First-principles data

DFT-HSE06 gives Ba2Sc2AsP (Imma) a formation energy of -1.1 eV/atom.
DFT-HSE06 gives B19 TiPt (remark: without LO-TO splitting) a highest zone-center phonon of 260 cm-1.
DFT-r2SCAN gives CuAu₅ (Cmmm) a density of 17.46 g/cm³, a mean distance to the nearest neighbour of 2.799 Å, a lattice constant a of 4.001 Å, a lattice constant b of 12.10 Å, a lattice constant c of 4.119 Å and a mean distance from the Cu site to its 12 nearest neighbours of 2.837 Å.
DFT-PBEsol predicts that CsCl-type cobalt monosilicide (shear strain of +2.25% between the [001] and [110] directions) has a lowest optical phonon at the zone centre (negative if imaginary) of 254.5 cm⁻¹.
SG4 predicts that Rb₃AuCl₂ (Immm) has a formation energy of -1.2 eV/atom.
DFT-HSE06 predicts that Ti3Mo5 (P4mm) (remark: doubtful: it includes the strain energy of another functional's geometry) has a formation energy of 0.0 eV/atom.
DFT-r2SCAN gives Ca₄S₃Se (P4/mmm) a lowest optical phonon at the zone centre (negative if imaginary) of 76.61 cm⁻¹, a mean lattice thermal conductivity at 300 K of 13.61 W/(m K), a lattice thermal conductivity across the c axis at 300 K of 15.83 W/(m K), a lattice thermal conductivity along the c axis at 300 K of 9.171 W/(m K) and a mean lattice thermal conductivity at 300 K with a single isotope of each element of 14.36 W/(m K).
DFT-PBEsol predicts that B2 MnPd (shear strain of +5.4% between the [110] and [001] directions) (remark: not the ground state; without LO-TO splitting) has a highest zone-center phonon of 234 cm-1.
r2SCAN+D4 gives CsRb₅Au₂Br₄ (C2/m) ((001) plane strained biaxially by -1.5%, remaining dimensions unchanged) a lowest optical phonon at the zone centre (negative if imaginary) of 32.35 cm⁻¹, a mean electronic relative permittivity of 2.857 and a long-wavelength refractive index (mean over directions) of 1.690.
DFT-PBEsol predicts that RbSnScF₆ (P1) has a formation energy of -3.1 eV/atom.
PBEsol+DMFT gives Cu₂CrS₄ (I-42m) a largest lasting moment of a d shell in the paramagnet of 0.074 μB and a largest instantaneous moment of a d shell of 1.846 μB.
DFT-PBEsol gives B4NP2Sb (P3m1) a density of states within about 0.2 eV of the Fermi level of 0.120 states/eV per atom.
r2SCAN+rVV10 gives Ba₂HfS₄ (I4/mmm) a median energy of the optical transitions of 5.433 eV.
DFT-HSE06 gives Li₃AgSn₂O₆ (P2₁) a computed smallest direct gap of 1.925 eV.
HLE17 predicts that cobalt monoboride (Pnma) (ε_biax = +0.8% in the (001) plane) has a density of states within about 0.2 eV of the Fermi level of 0.218 states/eV per atom.
DFT-r2SCAN gives Ag3BiTe4 (I-42m) a lowest optical phonon at the zone centre (negative if imaginary) of 29.28 cm⁻¹.
DFT-PBEsol gives L12 Pd₃Sn ((111) plane strained biaxially by +1.5%, remaining dimensions unchanged) a lowest optical phonon at the zone centre (negative if imaginary) of 102.5 cm⁻¹.
SCAN+rVV10 gives CaPbCdO₂Cl₂ (Cm) (remark: doubtful) a hole mass (harmonic mean over directions) of 1.043 m_e.
PBEsol+SOC gives MgV₂Cl₆ (C2/m) (remark: not the ground state) a largest spin moment on one atom of 2.616 μB and a largest orbital moment on one atom, in size of 0.033 μB.
Experiment gives HfS2 (P-3m1) at ambient pressure a highest zone-centre phonon of 338 cm⁻¹ (Raman at room temperature). rVV10 predicts that 1T-hafnium disulphide (P-3m1) (under 1 GPa) (remark: without LO-TO splitting) has a highest zone-center phonon of 329 cm-1.
SG4 gives SrPdP (I4₁md) (-1.5% axial strain along [100] at fixed cross-section) a computed band gap of 0.0 eV.
PET-OMAD-S (machine-learned potential) predicts that HgZn3S4 (P3m1) has a volume of 21 Å³/atom.
HSEsol predicts that MgNbPt2 (P4/mmm) has a computed band gap of 0.0 eV.
r2SCAN-L gives Sc₂SbAsO₆ (R3m) (ε_biax = -0.8% in the (10-10) plane) a volume of 15 Å³/atom.